formula & space group & case & experiment & functional & result \\
\hline
Zr₃TaN & Pm3̄m & - & - & DFT-LDA & DOS within ~0.2 eV of EF 0.581 states/eV per atom; G_VRH 88.73 GPa; Young's modulus (Voigt–Reuss–Hill average) 227.7 GPa; C11 278.2 GPa; C12 123.4 GPa; C44 97.22 GPa \\
Co2B & I4/mcm & - & ordered moment 0.8 μB (tetragonal CuAl2-type, for Co) & LDA+SOC & DOS within ~0.2 eV of EF 1.133 states/eV per atom; maximum site-projected spin moment 0.850 μ_B; maximum absolute site-resolved orbital moment m_orb 0.033 μ_B \\
MgTaZn₂ & Fm3̄m & - & - & DFT-LDA & DOS within ~0.2 eV of EF 0.882 states/eV per atom; ⟨vF⟩ 3.153 10⁵ m/s \\
PbSiGe₆ & I4̄ & - & - & DFT-LDA & DOS within ~0.2 eV of EF 0.012 states/eV per atom \\
MnOsAl & P4/nmm & +2% uniaxial strain along [100], other dimensions held & - & LDA (VWN) & DOS within ~0.2 eV of EF 0.939 states/eV per atom \\
Sc₂GeTe & R3m & - & - & HISS & DOS within ~0.2 eV of EF 0.077 states/eV per atom \\
Ti₄AgInN₂ & P6̄m2 & - & - & optB88-vdW & DOS within ~0.2 eV of EF 0.581 states/eV per atom \\
MgAu₂Al & P6₃/mmc & - & - & HSE & DOS within ~0.2 eV of EF 0.187 states/eV per atom; G_VRH 49.08 GPa; Young's modulus (Voigt–Reuss–Hill average) 127.7 GPa; C11 183.7 GPa; C12 84.74 GPa; C13 62.76 GPa \\
SrLaAg2Si2 & P-3m1 & on the lattice of SrLaAg2Ge2 & - & MS-PBEl & DOS within ~0.2 eV of EF 0.487 states/eV per atom \\
NbWSSe₃ & P3m1 & at 2 GPa & - & r2SCAN+rVV10 & DOS within ~0.2 eV of EF 0.443 states/eV per atom \\
NbAl & P6₃/mmc & - & - & WC & DOS within ~0.2 eV of EF 0.665 states/eV per atom; ⟨vF⟩ 4.779 10⁵ m/s \\
Sc₃Sb & Pm3̄n & - & - & HSE & DOS within ~0.2 eV of EF 0.669 states/eV per atom \\